[r2SCAN] W2GeSi [P-6m2]: stiffness matrix element C13 = 190.9 GPa, stiffness matrix element C33 = 420.8 GPa, stiffness matrix element C44 = 203.7 GPa, direction-averaged Drude plasma frequency = 3.722 eV, unscreened plasma energy in the basal plane = 3.202 eV, c-axis unscreened plasma energy = 4.589 eV
[PBEsol] AsCNaO [No. 160] (remark: doubtful: the cell is unstable against strain in DFT): stiffness matrix element C11 = 8.56 GPa, stiffness matrix element C12 = 20.13 GPa, stiffness matrix element C13 = 0.26 GPa, stiffness matrix element C33 = 4.12 GPa, stiffness matrix element C44 = -5.50 GPa
[r2SCAN] antifluorite Na2Te: electron band mass = 0.24 m_e
[GLLB-SC] Cs2HgO2 (cesium mercury oxide) [No. 139]: computed E_g (direct) = 4.608 eV
[PET-OMAD-S (machine-learned potential)] rock-salt OZn [No. 225], P = 3 GPa: isotropic aggregate V_P = 6.561 km s⁻¹, transverse wave speed c_T in a polycrystalline solid = 3.301 km s⁻¹, Debye temperature from elastic constants = 519.3 K [measured: OZn (P63mc) at ambient pressure: Debye temperature 419 K (298 K, from elastic constants, sound velocities); OZn (wurtzite, P63mc) at ambient pressure: transverse speed of sound 2.833 km/s (single crystal, 293 K, Hill average from single-crystal constants, ultrasonic pulse); OZn (zincite, P63mc) at ambient pressure: longitudinal speed of sound 6.4 km/s]
[PET-OMAD-S (machine-learned potential)] SrCd2P2 (strontium cadmium phosphide) [No. 12]: cell volume per atom = 23.1 Å^3/atom
[PBEsol] Pb2STe2Zn [No. 164]: enthalpy of formation = -0.34 eV atom⁻¹
[WC] GeSiV [No. 129]: electronic density of states near the Fermi level (within about 0.2 eV) = 0.416 states/eV per atom
[PBEsol] cubic O3Re [No. 221], P = 20 GPa: cell volume per atom = 12.3 Å^3/atom [measured: O3Re (Pm-3m) at ambient pressure: volume 13.02 Å³/atom (diffraction)]
[PBE] AlCTi2 MAX phase [No. 194], P = 15 GPa: computed band gap = 0.00 eV [measured: AlCTi2 (MAX phase, P63/mmc) at ambient pressure: band gap 0 eV (a metal, no gap)]
[revPBE] rock-salt MgS: electron band mass = 0.35 m_e
[GFN1-xTB (tight binding)] α-Sn [Fd-3m], +4.5% biaxial strain in the (001) plane: cell volume per atom = 35.3 Å^3/atom [measured: unstrained Sn (Fd-3m): volume 34.19 Å³/atom (diffraction)]